Calculated properties

Crystal  Space group  Functional  Volume [Å³/atom]  experiment
W₃Hf  P4/mmm, tetragonal  PET-OMAD-S (machine-learned potential)  16.6  -
Ir₂HfLa  P4/mmm, tetragonal  vdW-DF-cx  19.4  -
ZnHgCd₂Se₄  P4̄m2, tetragonal  PET-MAD-S 1.6 (machine-learned potential)  27.4  -
PbHfO₃ (lead hafnate)  Cm, monoclinic  r²SCAN  14.3  PbHfO3 (Pbam): volume = 14.10 Å³/atom (100 K, diffraction)
Ga₃AlMg₂O₈  R3̄m, rhombohedral  GGA-PBEsol  10.2  -
CuFeHf₂  Fm3̄m, cubic  r²SCAN+rVV10  16.1  -
HfAuZn2  F-43m  TM  16.3  -
CdZn₃Te₄  Amm2, orthorhombic  HISS+SOC  31.6  -